DFT results

fcc nickel
functional: r2SCAN meta-GGA
μ$_{spin}$(Ni): 0.81 μB
experimental value: ordered moment 0.62 μB (for Ni, neutron scattering)